First-principles data

formula; space group; system; theory; calculated band gap [eV]; lab value
Sr3Al2O6; I4/mmm; at 6 GPa; hybrid DFT (HSE06); 3.85; Sr3Al2O6 (Pa-3) at ambient pressure: band gap = 6.3 eV
wolframite-type scandium niobate; P2/c; -; DFT-LDA; 3.65; band gap = 4.8 eV (monoclinic wolframite-type, powder, UV-vis diffuse reflectance)
InAl3P3Sb; P3m1; on the lattice of GaAl3P3Sb; hybrid DFT (HSE06); 0.91; -
TiCoGe; P6_3/mmc; -; HISS; 0.00; -